First-principles data

PBEsol run on W2Hf3C5 (I-4m2) (remark: doubtful: the average over energy may be far from the value at the Fermi level itself, and can even change the other way) finished: density of states within about 0.2 eV of the Fermi energy = 0.357 states/eV per atom
RPBE run on B2 CaPd finished: formation energy from the elements = -0.65 eV/atom
PBE run on Ba₂TiSnO₆ (P4mm), -1% biaxial strain in the (001) plane finished: total energy per atom referenced to zero strain = 2.651 meV atom⁻¹, average in-plane stress (tensile positive) = -2.881 GPa
PBE run on orthorhombic LaInO₃, +1.5% uniaxial strain along [010], other dimensions held (remark: doubtful) finished: mh* (harmonic average over directions) = 1.110 mₑ
PBE+D3(BJ) run on InB₃N₄ (Pmm2) finished: formation energy from the elements = -0.09 eV/atom
CHGNet 0.3.0 (machine-learned potential) run on SiC (P6₃/mmc), -1% uniaxial strain along [11-20] finished: volume = 8.3 Å³ per atom [lab value: unstrained SiC (R3m): volume 10.33 Å³/atom (diffraction)]
MACE-MPA-0+D3(BJ) (machine-learned potential) run on Mg₃Zn₅O₈ (P3m1), P3m1 order with 12% unlike pairs finished: volume = 12.0 Å³ per atom
LDA run on Zr₃CN (R3̄), +1.6% uniaxial strain along [0001] finished: density of states within about 0.2 eV of the Fermi energy = 0.728 states/eV per atom
PBEsol run on GeTi₃O₈ (C2) finished: computed electronic band gap = 3.55 eV
PET-OMat-S (machine-learned potential) run on Zn2AsI (P3m1) finished: wavenumber of the lowest-lying optical phonon at the Brillouin zone centre (negative if imaginary) = 47.39 cm⁻¹
PBEsol run on PdNiSi (P3m1) finished: density of states within about 0.2 eV of the Fermi energy = 0.492 states/eV per atom
r2SCAN run on Na₃Sb (Pmm2) finished: density of states within about 0.2 eV of the Fermi energy = 0.251 states/eV per atom, mean Fermi speed = 6.919 10⁵ m/s
PET-OMAD-S (machine-learned potential) run on wurtzite AlAs finished: elastic stiffness c44 = 29.52 GPa, Poisson's ratio (Hill) = 0.285, Vickers hardness predicted by an empirical model = 5.331 GPa, isotropic aggregate VP = 5.636 km s⁻¹, isotropic aggregate VS = 3.091 km s⁻¹, ΘD (elastic) = 361.3 K [lab value: AlAs (F-43m): Poisson's ratio 0.27, longitudinal speed of sound 5.7 km/s (approximate, derived from GaAs/AlAs superlattice line frequencies with elastic model, along growth axis, Raman folded acoustic phonons); AlAs (cubic, F-43m): Debye temperature 417 K (300 K); AlAs (sphalerite, F-43m): microindentation hardness 5 GPa (50 g load)]
PET-OMat-S (machine-learned potential) run on RuCoNiSi₆ (Imm2), +0.5% biaxial strain in the (001) plane finished: total energy per atom referenced to zero strain = 0.443 meV atom⁻¹, average in-plane stress (tensile positive) = 1.027 GPa
LDA run on SrCaTiSnO₆ (I4̄), -1.5% biaxial strain in the (100) plane, other dimensions held (remark: doubtful) finished: mh* (harmonic average over directions) = 2.086 mₑ
r2SCAN run on Ga3AlAs3Sb (Cm) finished: unit-cell edge length a = 13.58 Å, unit-cell edge length b = 4.094 Å, cell length c = 7.091 Å, mass density = 4.984 g/cm3, mean nearest-neighbor separation = 2.475 Å, angle between the a and c axes of the conventional cell = 100.0 °
r²SCAN+rVV10 run on CoSbO4 (I-4m2), +1.6% biaxial strain in the (100) plane (remark: doubtful) finished: net spin moment = 0.30 μB per atom
PBEsol run on AgHgBiS₃ (Cc) finished: mh* (harmonic average over directions) = 0.573 mₑ
PBEsol run on cubic SrTiO₃ (Pm3̄m), +0.75% biaxial strain in the (111) plane finished: unit-cell edge length a = 3.909 Å, mass density = 5.100 g/cm3, mean nearest-neighbor separation = 2.114 Å, minimum distance from Sr to its nearest neighbors = 2.753 Å, maximum first-shell Sr–neighbour separation r_max = 2.775 Å, ε⊥ (normal to the (111) plane) = -0.474 % [lab value: unstrained SrTiO3 (cubic perovskite, Pm-3m): a = 3.905 Å (bulk); unstrained SrTiO3 (cubic, Pm-3m): density 5.1 g/cm³ (298 K)]
PBEsol run on LaY₃Pt₄Bi₄ (Cm), +2.4% biaxial strain in the (001) plane finished: volume = 25.8 Å³ per atom
PBE run on Ru₂NiAl₃ (P3̄m1) finished: ρ0 × λ (∥ c) = 17.59 10⁻¹⁶ Ω m²
PET-OMat-S (machine-learned potential) run on MnP-type CrP finished: polycrystalline shear modulus in the Voigt-Reuss-Hill approximation = 127.7 GPa, E_Hill = 303.4 GPa
LDA run on NbMoIrAg (Pmm2), on the lattice of WMoIrAg finished: density of states within about 0.2 eV of the Fermi energy = 0.733 states/eV per atom, mean Fermi speed = 3.870 10⁵ m/s
GLLB-SC run on Y₂VPO₈ (I4̄m2), -3% biaxial strain in the (001) plane, other dimensions held finished: computed smallest direct gap = 5.038 eV